DFT results

1. rhombohedral AuRhSe2 [R-3m, no. 166]: r2SCAN meta-GGA first-order pressure coefficient of the electronic gap -13.1 meV/GPa, calculated dE_g/d ln V 1.14 eV, calculated logarithmic volume derivative of the minimum direct bandgap 0.38 eV, hydrostatic bulk modulus 86.4 GPa
2. monoclinic La2CoHfO6 [P21/c, no. 14]: r2SCAN+U first-order pressure coefficient of the electronic gap -11.0 meV/GPa, calculated dE_g/d ln V 1.74 eV, calculated logarithmic volume derivative of the minimum direct bandgap 1.70 eV, volume dependence of the magnetic moment, ∂ln m/∂ln V 0.01, hydrostatic bulk modulus 158 GPa
3. monoclinic AgV(SO4)2 [C2/m, no. 12]: r2SCAN+U first-order pressure coefficient of the electronic gap -4.0 meV/GPa, calculated dE_g/d ln V 0.13 eV, calculated logarithmic volume derivative of the minimum direct bandgap 0.13 eV, volume dependence of the magnetic moment, ∂ln m/∂ln V 0.04, hydrostatic bulk modulus 31.3 GPa
4. cubic Sr2CaMoO6 [Fm-3m, no. 225]: r2SCAN meta-GGA first-order pressure coefficient of the electronic gap 11.5 meV/GPa, calculated dE_g/d ln V -1.47 eV, calculated logarithmic volume derivative of the minimum direct bandgap -1.59 eV, hydrostatic bulk modulus 128 GPa
5. monoclinic InIrF6 [C2/m, no. 12]: r2SCAN+rVV10 first-order pressure coefficient of the electronic gap 3.1 meV/GPa, calculated dE_g/d ln V -0.12 eV, calculated logarithmic volume derivative of the minimum direct bandgap -0.12 eV, hydrostatic bulk modulus 39.6 GPa
6. rhombohedral Mg3N2 [R-3c, no. 167]: r2SCAN meta-GGA first-order pressure coefficient of the electronic gap 44.0 meV/GPa, calculated dE_g/d ln V -5.33 eV, calculated logarithmic volume derivative of the minimum direct bandgap -5.33 eV, hydrostatic bulk modulus 121 GPa
7. Ta3TeI7 [P63mc]: r2SCAN+rVV10 first-order pressure coefficient of the electronic gap -3.8 meV/GPa, calculated dE_g/d ln V 0.09 eV, calculated logarithmic volume derivative of the minimum direct bandgap 0.04 eV, hydrostatic bulk modulus 24.6 GPa
8. tetragonal BaGe2As2 [P42mc, no. 105]: r2SCAN+rVV10 first-order pressure coefficient of the electronic gap -6.5 meV/GPa, calculated dE_g/d ln V 0.34 eV, calculated logarithmic volume derivative of the minimum direct bandgap 2.32 eV, hydrostatic bulk modulus 51.8 GPa
9. monoclinic C4H6O2N2 [P21/c, no. 14]: r2SCAN+rVV10 first-order pressure coefficient of the electronic gap -64.1 meV/GPa, calculated dE_g/d ln V 1.29 eV, calculated logarithmic volume derivative of the minimum direct bandgap 1.15 eV, hydrostatic bulk modulus 20.1 GPa
10. RbY(SeO3)2 [Pnma]: r2SCAN meta-GGA first-order pressure coefficient of the electronic gap -85.2 meV/GPa, calculated dE_g/d ln V 1.95 eV, calculated logarithmic volume derivative of the minimum direct bandgap 2.26 eV, hydrostatic bulk modulus 22.9 GPa
11. monoclinic Ag2SiTe3 [P21/c, no. 14]: r2SCAN+rVV10 first-order pressure coefficient of the electronic gap -80.8 meV/GPa, calculated dE_g/d ln V 2.82 eV, calculated logarithmic volume derivative of the minimum direct bandgap 0.31 eV, hydrostatic bulk modulus 34.9 GPa
12. monoclinic CsHS2O6F2 [C2/c, no. 15]: r2SCAN meta-GGA first-order pressure coefficient of the electronic gap 146 meV/GPa, calculated dE_g/d ln V -1.77 eV, calculated logarithmic volume derivative of the minimum direct bandgap -1.75 eV, hydrostatic bulk modulus 12.1 GPa
13. monoclinic CaNi(SO4)2 [C2/m, no. 12]: r2SCAN+U first-order pressure coefficient of the electronic gap 33.6 meV/GPa, calculated dE_g/d ln V -2.16 eV, calculated logarithmic volume derivative of the minimum direct bandgap -2.23 eV, volume dependence of the magnetic moment, ∂ln m/∂ln V -0.01, hydrostatic bulk modulus 64.3 GPa
14. tetragonal CaAs4 [P41212, no. 92]: r2SCAN+rVV10 first-order pressure coefficient of the electronic gap -32.0 meV/GPa, calculated dE_g/d ln V 1.38 eV, calculated logarithmic volume derivative of the minimum direct bandgap 1.09 eV, hydrostatic bulk modulus 43.1 GPa
15. cubic Ag3InHfTe4 [P-43m, no. 215]: r2SCAN+rVV10 first-order pressure coefficient of the electronic gap -166 meV/GPa, calculated dE_g/d ln V 5.28 eV, calculated logarithmic volume derivative of the minimum direct bandgap 5.25 eV, hydrostatic bulk modulus 31.8 GPa
16. AgTaO3 [R-3c]: r2SCAN meta-GGA first-order pressure coefficient of the electronic gap -8.6 meV/GPa, calculated dE_g/d ln V 1.68 eV, calculated logarithmic volume derivative of the minimum direct bandgap 1.28 eV, hydrostatic bulk modulus 195 GPa
17. monoclinic AgGeF5 [C2/c, no. 15]: r2SCAN meta-GGA first-order pressure coefficient of the electronic gap -41.7 meV/GPa, calculated dE_g/d ln V 1.39 eV, calculated logarithmic volume derivative of the minimum direct bandgap 0.68 eV, hydrostatic bulk modulus 33.2 GPa
18. KMg2Cd2As3 [R-3m]: r2SCAN+rVV10 first-order pressure coefficient of the electronic gap 59.3 meV/GPa, calculated dE_g/d ln V -2.32 eV, calculated logarithmic volume derivative of the minimum direct bandgap -2.32 eV, hydrostatic bulk modulus 39.1 GPa
19. γ-LiFeO2 [I41/amd, no. 141]: r2SCAN+U first-order pressure coefficient of the electronic gap -10.6 meV/GPa, calculated dE_g/d ln V 1.37 eV, calculated logarithmic volume derivative of the minimum direct bandgap 0.93 eV, volume dependence of the magnetic moment, ∂ln m/∂ln V 0.07, hydrostatic bulk modulus 129 GPa [expt.: LiFeO2 (disordered rock salt, Fm-3m): bulk modulus 152.8 GPa (300 K, synchrotron powder XRD)]
20. monoclinic RbBiBr4 [C2/c, no. 15]: r2SCAN+rVV10 first-order pressure coefficient of the electronic gap -301 meV/GPa, calculated dE_g/d ln V 2.56 eV, calculated logarithmic volume derivative of the minimum direct bandgap 3.41 eV, hydrostatic bulk modulus 8.5 GPa
21. ErCu3O2(SeO3)2Cl [Pmmn]: r2SCAN meta-GGA (remark: 4f levels left out; 4f moments left out) first-order pressure coefficient of the electronic gap -7.5 meV/GPa, calculated dE_g/d ln V 0.73 eV, calculated logarithmic volume derivative of the minimum direct bandgap -1.24 eV, volume dependence of the magnetic moment, ∂ln m/∂ln V 0.07, hydrostatic bulk modulus 97.1 GPa
22. orthorhombic Ag2PdO2 [Immm, no. 71]: r2SCAN meta-GGA first-order pressure coefficient of the electronic gap 20.1 meV/GPa, calculated dE_g/d ln V -2.01 eV, calculated logarithmic volume derivative of the minimum direct bandgap -1.62 eV, hydrostatic bulk modulus 99.8 GPa
23. CsPO2N2H4 [P43212]: r2SCAN meta-GGA first-order pressure coefficient of the electronic gap 188 meV/GPa, calculated dE_g/d ln V -4.24 eV, calculated logarithmic volume derivative of the minimum direct bandgap -4.24 eV, hydrostatic bulk modulus 22.5 GPa
24. AuTiF6 [C2/m]: r2SCAN+U+rVV10 first-order pressure coefficient of the electronic gap -8.2 meV/GPa, calculated dE_g/d ln V 0.24 eV, calculated logarithmic volume derivative of the minimum direct bandgap 0.00 eV, volume dependence of the magnetic moment, ∂ln m/∂ln V 0.08, hydrostatic bulk modulus 29.5 GPa
25. monoclinic Y4Te2SeS4 [C2/m, no. 12]: r2SCAN+rVV10 first-order pressure coefficient of the electronic gap -53.2 meV/GPa, calculated dE_g/d ln V 3.17 eV, calculated logarithmic volume derivative of the minimum direct bandgap 3.17 eV, hydrostatic bulk modulus 59.5 GPa
26. tetragonal Ag2ZnGeSe4 [I-4, no. 82]: r2SCAN meta-GGA first-order pressure coefficient of the electronic gap 37.7 meV/GPa, calculated dE_g/d ln V -2.11 eV, calculated logarithmic volume derivative of the minimum direct bandgap -2.11 eV, hydrostatic bulk modulus 55.8 GPa
27. cubic Na3SbO3 [I-43m, no. 217]: r2SCAN meta-GGA first-order pressure coefficient of the electronic gap -9.7 meV/GPa, calculated dE_g/d ln V 0.44 eV, calculated logarithmic volume derivative of the minimum direct bandgap 0.46 eV, hydrostatic bulk modulus 45.7 GPa
28. trigonal K2PtF6 [P-3m1, no. 164]: r2SCAN meta-GGA first-order pressure coefficient of the electronic gap 2.9 meV/GPa, calculated dE_g/d ln V -0.10 eV, calculated logarithmic volume derivative of the minimum direct bandgap -0.23 eV, hydrostatic bulk modulus 33.0 GPa
29. rhombohedral ZnPtO3 [R-3, no. 148]: r2SCAN meta-GGA first-order pressure coefficient of the electronic gap 14.0 meV/GPa, calculated dE_g/d ln V -2.46 eV, calculated logarithmic volume derivative of the minimum direct bandgap -2.75 eV, hydrostatic bulk modulus 176 GPa
30. BiNiO3 [R3]: r2SCAN+U first-order pressure coefficient of the electronic gap -36.5 meV/GPa, calculated dE_g/d ln V 4.85 eV, calculated logarithmic volume derivative of the minimum direct bandgap 0.88 eV, volume dependence of the magnetic moment, ∂ln m/∂ln V 0.11, hydrostatic bulk modulus 133 GPa
31. cubic Lu2MnSe4 [Fd-3m, no. 227]: r2SCAN+rVV10 first-order pressure coefficient of the electronic gap -43.9 meV/GPa, calculated dE_g/d ln V 2.76 eV, calculated logarithmic volume derivative of the minimum direct bandgap 2.76 eV, volume dependence of the magnetic moment, ∂ln m/∂ln V 0.07, hydrostatic bulk modulus 62.8 GPa
32. orthorhombic LaYSe3 [Pnma, no. 62]: r2SCAN+rVV10 first-order pressure coefficient of the electronic gap -31.1 meV/GPa, calculated dE_g/d ln V 2.19 eV, calculated logarithmic volume derivative of the minimum direct bandgap 2.31 eV, hydrostatic bulk modulus 70.3 GPa